Calculated properties

Within r2SCAN, the (010) BeCdS₂ surface [Pna2₁] is found to have a surface formation energy of 0.47 J/m².

Within r2SCAN+rVV10, Cd₂CuGaTe₄ [I4̄2m] is found to have a phonon thermal conductivity κ_ph in the direction where it is highest, from the Boltzmann equation with r2SCAN at 300 K of 4.57 W/(m·K).

Within r2SCAN, from the optical spectrum, AlCuZr₄ [I422] is found to have a free-carrier plasma energy of 2.31 eV.

SnTe (tin telluride) [Pnma] was studied in optB86b-vdW, where its D_calc equals 6.43 g/cm^3 and its energy relative to competing phases equals 27 meV/atom. Experiment gives SnTe (cubic, Fm-3m) a density of 6.445 g/cm³ (298 K).

Within r2SCAN, N₆NpTh₃ [R3̄] is found to have a D_calc of 9.90 g/cm^3, an energy relative to competing phases of -50 meV/atom and a cohesive energy of 6.84 eV atom⁻¹.

cubic sodium tungstate was studied in r2SCAN, where its BTE-calculated LTC along the a axis at 300 K using r2SCAN equals 2.43 W/(m·K), its r2SCAN lattice thermal conductivity κ_L in the b direction at 300 K from the phonon Boltzmann equation equals 2.43 W/(m·K), its κ_ph ∥ c (300 K, BTE, r2SCAN) equals 2.43 W/(m·K), its phonon MFP at 50% of cumulative κ_L at 300 K from the Boltzmann transport equation with r2SCAN equals 10.7 nm, its average LTC at 300 K excluding isotope scattering, from r2SCAN Boltzmann transport calculations equals 2.46 W/(m·K) and its r2SCAN BTE 4ph share of heat-carrying phonon scattering at T = 300 K equals 11.3 %.

PtSn₃Sr [I4mm] was studied in r2SCAN, where its net magnetization equals 0.00 μ_B/atom.

The (011) surface of Tb7Cu2Te2 [Imm2] was studied in r2SCAN, where its surface formation energy equals 0.79 J/m².

Within r2SCAN, from the optical spectrum, Na2InBi5 [I4/mmm] is found to have a free-carrier plasma energy of 6.10 eV.

Within r2SCAN with the coupling to phonons, Nb2N [P-3m1] is found to have a Sommerfeld constant γ from r2SCAN of 4.35 mJ/(mol K²).

Within optB86b-vdW, CEr₂N₂O₂ [P3̄m1] is found to have a D_calc of 7.16 g/cm^3 and an energy relative to competing phases of -61 meV/atom.

ZnNbO3F [P21/m] was studied in r2SCAN+U, where its ΔH_f equals -2.68 eV atom⁻¹.

Within r2SCAN, Al₆O₁₄Sr₅ [Cmc2₁] is found to have a shear modulus μ of 33 GPa and a modulus of elasticity of 90 GPa.

TlAgSe [Pnma] was studied in r2SCAN+rVV10, where its shear modulus μ equals 14 GPa and its modulus of elasticity equals 39 GPa.

Sc3CoGe3 [C2/m] was studied in Meep, on r2SCAN, where its wire-grid polarizer extinction ratio at 365 nm equals 28.6 dB and its transmittance of the wire-grid polariser at a wavelength of 365 nm equals 65 %.

Within LDA, SrN₂ (strontium diazenide) [I4/mmm] is found to have a bulk modulus B_0 of 90 GPa. When it is measured, the bulk modulus is 78 GPa (298 K, synchrotron powder XRD in a diamond-anvil cell).

Within HSE06, α-sodium manganese dioxide (temperature: 300) (remark: without scattering by spins) is found to have a BTE-calculated κ_latt in the direction of easiest heat flow at 300 K (DFT-HSE06) of 26.00 W/(m·K), an average lattice thermal conductivity without isotope scattering at 300 K from the Boltzmann transport equation using HSE06 of 12.54 W/(m·K), a 300 K lattice thermal conductivity (LTC) along a from the Peierls–Boltzmann equation using HSE06 of 6.28 W/(m·K), a κ_lat along the b axis at 300 K from the phonon Boltzmann equation in HSE06 of 26.00 W/(m·K) and a lattice thermal conductivity along the c axis at 300 K (BTE, HSE06) of 4.86 W/(m·K).

Within r2SCAN, Cu₂La₄O [I4/mmm] is found to have a ΔH_f of -0.93 eV atom⁻¹.

Within HSE06, Mg₃S₂Se [P3̄m1] (temperature: 300, grain: 20) is found to have a lattice thermal conductivity along the c axis at 300 K (BTE, HSE06) of 4.69 W/(m·K).

Within Boltzmann equation in r2SCAN, N₃Sc₂Y [P3̄m1] is found to have a Wigner coherence term as a fraction of the total lattice thermal conductivity at 300 K (r2SCAN, Boltzmann transport) of 2.65 %, a κ_L anisotropy (max/min) at 300 K from the r²SCAN phonon BTE of 1.10, a lowest principal lattice thermal conductivity at 300 K from the phonon Boltzmann equation with r2SCAN force constants of 14.85 W/(m·K), an average phonon linewidth-to-frequency ratio at 300 K from the Boltzmann transport equation with r2SCAN of 1.70 %, an average lattice thermal conductivity at 300 K from the Boltzmann transport equation with r2SCAN of 15.87 W/(m·K) and an isotropically averaged lattice contribution to the thermal conductivity for a crystallite size of 20 nm at 300 K (DFT, r2SCAN) of 6.83 W/(m·K).

Within r2SCAN+rVV10, AgGaMgSe₃ [C222] is found to have a V/N of 25.0 Å^3/atom.

Within r2SCAN, the (13-41) surface of Ag6Cd [R-3] is found to have a surface formation energy of 0.98 J/m².

AgHg6F12 [R-3] was studied in r2SCAN, where its bulk modulus B_0 equals 77 GPa.

ilmenite-type CuO₃V [R3̄] was studied in r2SCAN+U, where its bulk modulus B_0 equals 147 GPa.